cubic Y2O3: theory against experiment

Density
- calculated, r2SCAN: 5.02 g/cm³
- calculated, PBE: 4.955 g/cm³
- calculated, r2SCAN+rVV10: 5.06 g/cm³
- calculated, r2SCAN+U: 5.02 g/cm³
- calculated, r2SCANh: 5.05 g/cm³
- calculated, PBEsol: 5.121 g/cm³
- calculated, HSE06: 5.05 g/cm³
- calculated, r2SCAN+U+rVV10: 5.06 g/cm³
- calculated, r2SCAN0: 5.08 g/cm³
- experiment: 5.033 g/cm³ (cubic)
- experiment: 5.01 g/cm³ (cubic, Mn2O3 type, X-ray cell dimensions)

C44
- calculated, rVV10: 73.4 GPa
- calculated, PBEsol: 72.9 GPa
- calculated, MACE-MPA-0 (machine-learned potential): 68.34 GPa
- calculated, r2SCANh: 76.4 GPa
- calculated, r2SCAN+D4: 75.2 GPa
- calculated, PBE0: 76.4 GPa
- calculated, r2SCAN: 74.6 GPa
- calculated, PBE: 69.89 GPa
- calculated, revPBE+D3: 69.2 GPa
- calculated, vdW-DF-cx: 78.3 GPa
- calculated, LDA: 76.5 GPa
- calculated, HSE06: 76.4 GPa
- calculated, r2SCAN+rVV10: 74.8 GPa
- calculated, BLYP: 69 GPa
- experiment: 67 GPa (cubic, single crystal, 298 K)
- experiment: 74.6 GPa (cubic)

C11
- calculated, PBE0: 226 GPa
- calculated, LDA: 233 GPa
- calculated, vdW-DF-cx: 218 GPa
- calculated, HSEsol: 234 GPa
- calculated, PBE: 208.9 GPa
- calculated, PBEsol: 220 GPa
- calculated, B3LYP: 219 GPa
- calculated, revPBE+D3: 209 GPa
- calculated, optB86b-vdW: 215 GPa
- calculated, r2SCAN: 223 GPa
- calculated, HSE06: 226 GPa
- calculated, r2SCAN+D3(BJ): 225 GPa
- calculated, r2SCAN+D3: 225 GPa
- calculated, r2SCAN+D4: 224 GPa
- experiment: 233 GPa (cubic, single crystal, 298 K)
- experiment: 223.6 GPa (single crystal, 295 K, Brillouin spectroscopy)